Formula, Space group, Case, Method, Remark, ΔEf [eV/atom], experimental value
Fe₆IrRhTi₈, I4/mmm, -, PET-OMat-S (machine-learned potential), -, -0.5, -
UNiP2, P4/nmm, -, rMS-RPBEl, doubtful: it includes the strain energy of another functional's geometry, -0.7, -
Mn₇Pt, P4/mmm, -, DFT-PBEsol, not the ground state; doubtful, 0.0, -
Co₄Ge₄Hf₃, Immm, -, hybrid DFT (HSE06), -, -0.4, -
Ga₃PtY₄, Imm2, -, hybrid DFT (HSE06), doubtful: it includes the strain energy of another functional's geometry, -0.9, -
PtCu3, Pmm2, -, DFT (r2SCAN), -, -0.1, PtCu3 (Pm-3m): formation enthalpy -0.112 eV per atom
Co₂Fe₃Ni₆Pd, Pmm2, -, WC, doubtful: it includes the strain energy of another functional's geometry, -0.1, -
C₂TaW, Imm2, -, BEEF-vdW, -, -0.2, -
La₂LuNi₉, R3̄m, -, DFT-PBEsol, -, -0.3, -
Ge₂In₃O₁₄Sr₃Ta, P321, -, DFT (r2SCAN), -, -2.5, -
AlMn₂Si, I4/mmm, "spin-polarized, FM", RPA@PBEsol, doubtful: it includes the strain energy of another functional's geometry, -0.2, -
CuPtSc₃, P2/m, -, optB88-vdW, doubtful: it includes the strain energy of another functional's geometry, -0.6, -